DFT results

Q: What does CHGNet 0.3.0+D3(BJ) (machine-learned potential) give for Mo<sub>2</sub>SeTe<sub>3</sub> in P3m1, no. 156 ((0001) in-plane biaxial strain of +0.75%)?
A: The V/N is 23.3 Å³/atom.

Task: estimate the DFT (PBE) result for Fe<sub>3</sub>Co<sub>5</sub> in Pmm2, no. 25.
Answer: density of electronic states g(E) within roughly 0.2 eV on either side of the Fermi level 0.879 states/eV per atom, spin polarization near the Fermi level -66.49 % and largest local spin magnetic moment μ<sub>spin</sub> 2.722 μ_B

Q: What does MACE-MPA-0 (machine-learned potential) give for RuNi<sub>2</sub>Sn in Fm-3m, no. 225?
A: The elastic constant C<sub>11</sub> is 159.7 GPa, the elastic constant C<sub>12</sub> is 196.6 GPa and the elastic constant C<sub>44</sub> is 84.45 GPa.

Q: What does DFT-LDA give for Ge<sub>3</sub>SiC<sub>2</sub> in P3m1, no. 156?
A: The ΔH<sub>f</sub> is 0.38 eV/atom.

Q: What does r2SCAN meta-GGA give for hafnium silicate in P-6m2, no. 187?
A: The cell parameter a is 5.809 Å, the length of lattice vector c is 9.411 Å, the density is 3.267 g cm⁻³, the mean nearest-neighbour distance is 1.694 Å, the min. O–1NN distance is 1.607 Å and the maximum distance from O to its first-shell neighbors is 1.936 Å.
Experimentally, HfSiO4 (hafnon, zircon type, I41/amd) has a density of 7 g/cm³.

Task: estimate the DFT (PBEsol) result for CsAu3S2 in P-3m1.
Answer: elastic constant C<sub>13</sub> 8.97 GPa, elastic constant C<sub>33</sub> 10.86 GPa, elastic constant C<sub>44</sub> 7.75 GPa, ν<sub>VRH</sub> 0.299, aggregate compressional wave velocity V<sub>P</sub> 1.592 km/s and v<sub>t</sub> (polycrystal) 0.853 km/s

Task: estimate the DFT-LDA result for Mg<sub>2</sub>ZnO<sub>3</sub> in P-3m1, no. 164 ((0001) in-plane biaxial strain of -1%).
Answer: lowest optical-branch frequency at the BZ center (negative for an imaginary mode) 147.3 cm⁻¹

Q: What does PBE+D3(BJ) give for Ag<sub>2</sub>Ga<sub>2</sub>Se<sub>3</sub>Te in P3m1, no. 156?
A: The density is 5.502 g cm⁻³, the mean nearest-neighbour distance is 2.500 Å, the cell parameter a is 4.273 Å, the length of lattice vector c is 13.74 Å and the ⟨d⟩ from the Ag site to its 4 NNs is 2.588 Å.

Task: estimate the r2SCAN+rVV10 result for WV2ReS8 in Pmm2 (on the lattice of WMo2ReS8).
Answer: density of electronic states g(E) within roughly 0.4 eV on either side of the Fermi level 0.261 states/eV per atom

Q: What does DFT-LDA give for NbW in Pm-3m, no. 221?
A: The density of electronic states g(E) within roughly 0.2 eV on either side of the Fermi level is 0.597 states/eV per atom and the ⟨v<sub>F</sub>⟩ is 8.091 10⁵ m/s.

Task: estimate the DFT (PBE) result for Pb<sub>3</sub>Sb in Pmmm, no. 47 (remark: doubtful).
Answer: ⟨v<sub>F</sub>⟩ 7.538 10⁵ m/s

Q: What does DFT (PBE) give for NiPt in R-3m, no. 166 (shear strain of +3% between the [0001] and [11-20] directions)?
A: The mean nearest-neighbour distance is 2.608 Å, the min. Ni–1NN distance is 2.608 Å and the maximum distance from Ni to its first-shell neighbors is 2.714 Å.

Q: What does DFT (PBE) give for AlGaP<sub>2</sub> in P3m1, no. 156 ((0001) in-plane biaxial strain of +1%)?
A: The harmonic mean of the directional hole effective masses is 0.333 mₑ, the E<sub>strain</sub> is 2.007 meV atom⁻¹ and the mean in-plane stress σ<sub>∥</sub> (positive = tensile) is 1.712 GPa.

Task: estimate the PET-OMat-S (machine-learned potential) result for HfZrTi<sub>2</sub>Si<sub>8</sub> in C222, no. 21 (shear strain of +1.2% between the [100] and [001] directions).
Answer: E<sub>strain</sub> 0.624 meV atom⁻¹ and shearing stress 1.062 GPa

Q: What does DFT (PBEsol) give for a two-dimensional (2D) nanosheet of WMoO<sub>6</sub> (biaxially strained in plane by -1.5%) (remark: doubtful)?
A: The conduction band minimum below the vacuum level is 7.23 eV.

Q: What does HSE06 hybrid DFT give for a sheet of MnPS3 (on the lattice of MnPSe3)?
A: The VBM depth below vacuum is 6.50 eV.

Task: estimate the TPSS result for Fe<sub>5</sub>NiSnGe in Amm2, no. 38 (remark: doubtful: it includes the strain energy of another functional's geometry).
Answer: ΔH<sub>f</sub> -0.06 eV/atom

Task: estimate the DFT (PBE) result for Mn<sub>2</sub>TeSe in P3m1, no. 156.
Answer: total magnetic moment per atom 2.46 μ_B/atom

Q: What does DFT (PBEsol) give for Au in Fm-3m?
A: The V/N is 17.0 Å³/atom.
Measurements on Au (Fm-3m) find a volume of 16.88 Å³/atom (293 K, diffraction).

Task: estimate the DFT (PBE) result for GeSi<sub>2</sub> in I-4m2, no. 119 (uniaxial strain ∥ [001]: +2%).
Answer: electron effective mass m* 0.28 mₑ

Task: estimate the r2SCAN meta-GGA result for cubic rubidium selenide (at 2 GPa).
Answer: V/N 39.2 Å³/atom
In experiments on Rb2Se (Fm-3m) at ambient pressure, the volume is 42.97 Å³/atom (diffraction).

Q: What does r2SCANh give for W<sub>4</sub>S<sub>3</sub>Se<sub>5</sub> in Pm, no. 6 (shear strain of +3.6% between the [010] and [001] directions)?
A: The calculated band gap is 1.39 eV.

Task: estimate the DFT (PBE) result for niobium in Fm-3m, no. 225.
Answer: V/N 18.7 Å³/atom
As measured, Nb (Im-3m) has a volume of 17.98 Å³/atom (diffraction).

Q: What does DFT (PBEsol) give for iron carbide in Pnma, no. 62 ((100) in-plane biaxial strain of -0.75%)?
A: The cell parameter a is 4.980 Å, the b-axis lattice constant is 6.611 Å, the length of lattice vector c is 4.359 Å, the density is 8.310 g cm⁻³, the mean nearest-neighbour distance is 1.946 Å and the min. Fe–1NN distance is 1.935 Å.
Experimentally, Fe3C (oP16, Pnma) has a = 5.09 Å (on the paper's own axes). Experimentally, unstrained Fe3C (Pnma) has a density of 7.69 g/cm³ (X-ray).